DFT results

[r2SCAN] Cu₂InGa₄ in C2/m, -1.5% (100) biaxial strain: lattice parameter along the a axis = 8.354 angstrom, lattice constant b = 5.030 angstrom, cell length c = 6.035 angstrom, density = 7.292 g/cm³, average nearest-neighbour interatomic distance = 2.534 angstrom, shortest Ga nearest-neighbour distance = 2.485 angstrom
[r²SCAN+D3(BJ)] copper(II) metasilicate in Pmma, -2.4% (001) biaxial strain (remark: not the ground state): lattice parameter along the a axis = 8.404 angstrom, lattice constant b = 2.764 angstrom, cell length c = 4.740 angstrom, density = 4.211 g/cm³, average nearest-neighbour interatomic distance = 1.680 angstrom, shortest Si nearest-neighbour distance = 1.615 angstrom; vs measured: CuSiO3 (orthorhombic, CuGeO3 type, Pmma): a = 8.774, b = 2.833, c = 4.636 Å (powder, standard setting, X-ray diffraction, on the paper's own axes)
[PBEsol] L10 NiFe in P4/mmm: lattice parameter along the a axis = 2.468 angstrom, cell length c = 3.533 angstrom, density = 8.839 g/cm³, average nearest-neighbour interatomic distance = 2.468 angstrom, shortest Fe nearest-neighbour distance = 2.468 angstrom, d_max from Fe to its first coordination shell = 2.483 angstrom; vs measured: a = 2.533, c = 3.582 Å (tetrataenite, X-ray diffraction); NiFe (tetrataenite, P4/mmm): density 8.28 g/cm³
[PBEsol] tetragonal BaCu₂S₂: lattice parameter along the a axis = 3.840 angstrom, cell length c = 12.41 angstrom, density = 5.965 g/cm³, average nearest-neighbour interatomic distance = 2.535 angstrom, shortest Cu nearest-neighbour distance = 2.364 angstrom, d_max from Cu to its first coordination shell = 2.364 angstrom; vs measured: a = 3.91 Å
[r2SCAN] SrMg₄O₅ in C2/m, +4.5% (001) biaxial strain: lattice parameter along the a axis = 10.57 angstrom, lattice constant b = 3.193 angstrom, cell length c = 7.827 angstrom, density = 3.827 g/cm³, average nearest-neighbour interatomic distance = 2.089 angstrom, shortest Sr nearest-neighbour distance = 2.413 angstrom
[PBEsol] NiCo₆Ge in P6̄m2, -1.5% (0001) biaxial strain: lattice parameter along the a axis = 4.885 angstrom, cell length c = 4.053 angstrom, density = 9.614 g/cm³, average nearest-neighbour interatomic distance = 2.428 angstrom, shortest Co nearest-neighbour distance = 2.417 angstrom, d_max from Co to its first coordination shell = 2.477 angstrom
[PBEsol] Fe4Pt4Ni in I4/mmm, at 8 GPa: lattice parameter along the a axis = 7.979 angstrom, cell length c = 3.594 angstrom, density = 15.42 g/cm³, average nearest-neighbour interatomic distance = 2.575 angstrom, shortest Fe nearest-neighbour distance = 2.556 angstrom, d_max from Fe to its first coordination shell = 2.705 angstrom
[r²SCAN+D3(BJ)] C₆H₄S₄ in P2₁/c, at 1.5 GPa: lattice parameter along the a axis = 13.31 angstrom, lattice constant b = 3.739 angstrom, cell length c = 17.54 angstrom, density = 1.954 g/cm³, average nearest-neighbour interatomic distance = 1.305 angstrom, shortest C nearest-neighbour distance = 1.079 angstrom
[r2SCAN] Ge₂Si₇C₃ in Cm: lattice parameter along the a axis = 13.21 angstrom, lattice constant b = 3.447 angstrom, cell length c = 8.238 angstrom, density = 3.469 g/cm³, average nearest-neighbour interatomic distance = 2.033 angstrom, β angle of the conventional unit cell = 105.2 deg
[r2SCAN] Ba₃In₂P₄ in C2/c: lattice parameter along the a axis = 14.06 angstrom, lattice constant b = 10.91 angstrom, cell length c = 7.124 angstrom, density = 4.652 g/cm³, average nearest-neighbour interatomic distance = 2.784 angstrom, β angle of the conventional unit cell = 90.33 deg
[HSE06] Zn2SeS in P-4m2: lattice parameter along the a axis = 3.936 angstrom, cell length c = 11.11 angstrom, density = 4.665 g/cm³, average nearest-neighbour interatomic distance = 2.399 angstrom
[r2SCAN] CoRhNi₁₀ in I4/mmm: lattice parameter along the a axis = 3.513 angstrom, cell length c = 21.18 angstrom, density = 9.515 g/cm³, average nearest-neighbour interatomic distance = 2.465 angstrom, shortest Co nearest-neighbour distance = 2.484 angstrom, d_max from Co to its first coordination shell = 2.545 angstrom
[HSE06+D3] C₇H₉N in Fdd2, at 1 GPa: lattice parameter along the a axis = 13.31 angstrom, lattice constant b = 14.20 angstrom, cell length c = 6.077 angstrom, density = 1.239 g/cm³, average nearest-neighbour interatomic distance = 1.130 angstrom, shortest H nearest-neighbour distance = 1.081 angstrom; vs measured: C7H9N (Fdd2): a = 13.782, b = 14.805, c = 6.317 Å (120 K, diffraction, on the paper's own axes)
[HSE06] Pb₃SnSeTe₂S in Pmm2: lattice parameter along the a axis = 4.395 angstrom, lattice constant b = 6.317 angstrom, cell length c = 8.885 angstrom, density = 7.449 g/cm³, average nearest-neighbour interatomic distance = 3.032 angstrom, shortest Se nearest-neighbour distance = 2.931 angstrom
[HSE06+D3] germanium disulphide in P4₂/nmc, uniaxial strain ε = +2% along [001]: lattice parameter along the a axis = 3.470 angstrom, cell length c = 11.69 angstrom, density = 3.227 g/cm³, average nearest-neighbour interatomic distance = 2.229 angstrom, shortest S nearest-neighbour distance = 2.229 angstrom, d_max from S to its first coordination shell = 2.229 angstrom; vs measured: unstrained GeS2 (P42/nmc): a = 3.469, c = 10.975 Å (powder, Rietveld refinement); unstrained GeS2 (orthorhombic, Fdd2): density 2.94 g/cm³ (287 K)
[PBEsol] Ru₄FeAl₃ in P4/mmm, uniaxial strain ε = -1.5% along [001]: lattice parameter along the a axis = 4.197 angstrom, cell length c = 5.851 angstrom, density = 8.719 g/cm³, average nearest-neighbour interatomic distance = 2.551 angstrom, shortest Ru nearest-neighbour distance = 2.544 angstrom, d_max from Ru to its first coordination shell = 2.976 angstrom